NiBi3 (Pnma): calculated and measured properties

Band gap
- calculated, HISS: 0.00 eV
- calculated, revTPSS: 0.00 eV
- calculated, r²SCAN+rVV10: 0.00 eV
- calculated, DFT-PBEsol: 0.00 eV
- calculated, hybrid DFT (HSE06): 0.00 eV
- calculated, DFT (LDA): 0.00 eV
- calculated, DFT (r2SCAN): 0.00 eV
- measured: 0 eV (a metal, no gap)